First-principles data

Task: estimate the MS2 result for cubic SrRuO3 (space group Pm-3m).
Answer: calculated band gap 0.00 eV
Measurements on SrRuO3 (Pnma) find a band gap of 0 eV (a metal, no gap).

Q: What does HSE06 give for Sb2Ga2O4SeS (space group I4mm, no. 107)?
A: The calculated band gap is 1.64 eV.

Q: What does DD-r²SCANH give for K4Ba4Hg4Bi3Sb (space group P-43m, no. 215) (remark: doubtful: the k-points may have missed a band edge, or a crossing of bands)?
A: The calculated band gap is 1.25 eV.

Q: What does HSE06 give for CrIr2Rh (space group I4/mmm, no. 139)?
A: The calculated band gap is 0.00 eV.

Task: estimate the vdW-DF3-opt2 result for the (010) surface of HgZn2Te3 (space group Imm2) (13.2 Å film).
Answer: calculated band gap 0.83 eV

Task: estimate the HSE06 result for FrLiAg2S2 (space group C2/m, no. 12).
Answer: calculated band gap 3.22 eV

Task: estimate the HSE06 result for Mn4GaC2As(11-20) surface (space group P-6m2, no. 187) (t_film = 7.3 Å).
Answer: calculated band gap 0.00 eV

Task: estimate the r2SCAN result for In3P2As(100) surface (space group Pmn21, no. 31) (t_film = 4.2 Å).
Answer: calculated band gap 2.02 eV